First-principles data

[PBEsol] Sn3GeSi2N8 (Pm) (remark: doubtful: two programs disagree under PBEsol): formation energy = -0.28 eV per atom
[LDA] MgZnSi2N4 (P21), -4.5% uniaxial strain along [001], other dimensions held: average electron effective mass = 0.38 m₀
[PBE+D4+U] InBiO2 (P4mm): calculated band-gap energy = 0.00 eV
[PBEsol+U] BaCoSO (Cmcm), (100)-plane biaxial strain: -2%: calculated band-gap energy = 1.12 eV [measured: unstrained BaCoSO (Cmcm): band gap = 1.3 eV (single crystal, 295 K, optical conductivity from reflectance)]
[r2SCAN] AuAgHg2 (Pmm2), -2.25% (001) biaxial strain, out-of-plane dimension fixed (remark: doubtful: it includes the strain energy of another functional's geometry): total energy per atom referenced to zero strain = 38.33 meV per atom
[optB88-vdW] Ge2Sc2Te5 (Cm): formation energy = -0.73 eV per atom
[PBE0@PBE] SnSi2O6 (C2), ε_[100] = -0.5%, uniaxial: calculated minimum vertical band gap = 6.040 eV
[PBE] Cd2Hg2S3Se (P3m1): lowest optical-branch frequency at the BZ center (negative for an imaginary mode) = 23.12 cm-1
[r2SCAN] TiGeSi2O8 (P3m1), pressure: 15 GPa: average electron effective mass = 0.94 m₀
[LDA] SnSiC2 (P6_3mc): hole effective mass (harmonic mean over directions) = 0.482 m₀
[rSCAN] LuAlO3 (R3c), +1.6% biaxial strain in the (0001) plane, other dimensions held: hole effective mass (harmonic mean over directions) = 0.918 m₀
[MS2] Ba3Zr2SnO9 (Cmmm), pressure: 10 GPa (remark: doubtful): hole effective mass (harmonic mean over directions) = 1.157 m₀
[PBE] CsCl (Pm-3m), (110)-plane biaxial strain: -1.5%: εs = 9.5 [measured: unstrained CsCl (Pm-3m): static permittivity = 7.2 (table mostly at 300 K)]
[HSE06] SnSc2Te4, free-standing 2D crystal: EA = 4.22 eV
[MACE-MPA-0 (machine-learned potential)] Zr2PtZn (P4mm): atomic volume = 18.7 Å³/atom
[PET-OMat-S (machine-learned potential)] Cd2BiAsS6 (P-31m): isotropic shear modulus μ (Hill approximation) = 13.85 GPa, E_Hill = 37.37 GPa
[PBEsol] Ti3Mo3Al4 (Amm2): density of states N(E) averaged over approximately EF ± 0.2 eV = 0.434 states/eV per atom
[PBE+D3(BJ)] Nb2Ti2Se5Te3 (Pm): formation energy = -0.77 eV per atom
[LDA] PtZrTiS6, free-standing 2D crystal, in the HfZrTiS6 lattice: valence band maximum below the vacuum level = 6.55 eV
[GLLB-SC] ZrGeO4 (I4_1/a), ε_[001] = +2.25%, uniaxial (remark: doubtful): hole effective mass (harmonic mean over directions) = 1.760 m₀
[PBEsol] GeSi5 (P3m1), at 2 GPa: atomic volume = 20.1 Å³/atom
[PBEsol] Fe3NiB4 (Pmn2_1), (100)-plane biaxial strain: +0.75%: longest B bond length in the first coordination shell = 1.794 Å, (100) out-of-plane strain = -0.747 %
[SevenNet-l3i5 (machine-learned potential)] half-Heusler YPdBi (F-43m): atomic volume = 25.5 Å³/atom
[r2SCAN+D3(BJ)] orthorhombic SiP2 (Pbam), sheared by +4.5% between the [010] and [001] axes: hole effective mass (harmonic mean over directions) = 0.685 m₀, total energy per atom referenced to zero strain = 0.634 meV per atom, σ_shear = 0.185 GPa
[PBEsol] Ge2SiC (P-4m2), (001)-plane biaxial strain: -2%: (001) out-of-plane strain = 1.433 %
[r2SCAN] CuFeZr2F11 (C2/m): net magnetic moment μ = 0.27 μ_B/atom
[PBEsol] MnIrGa2 (P4/mmm), +0.5% uniaxial strain along [100]: net magnetic moment μ = 0.58 μ_B/atom
[WC] Mg2PBr, free-standing 2D crystal (remark: doubtful): valence band maximum below the vacuum level = 4.40 eV
[PBEsol] In5AlP6 (P-4m2), pressure: 6 GPa (remark: doubtful): average high-frequency dielectric constant = 10.18, static refractive index n(0) averaged over directions = 3.190
[PBEsol] NbTaV2Si4 (Pmmm), pressure: 4 GPa: longest V bond length in the first coordination shell = 2.938 Å, relative change in volume ΔV/V0 = -2.121 %
[HSE06@PBE] InGaAl2S6 (R3): calculated minimum vertical band gap = 2.780 eV
[PBEsol] Ta2O5 (Pmmn), -1.5% biaxial strain in the (100) plane: longest Ta bond length in the first coordination shell = 2.174 Å, (100) out-of-plane strain = 1.058 %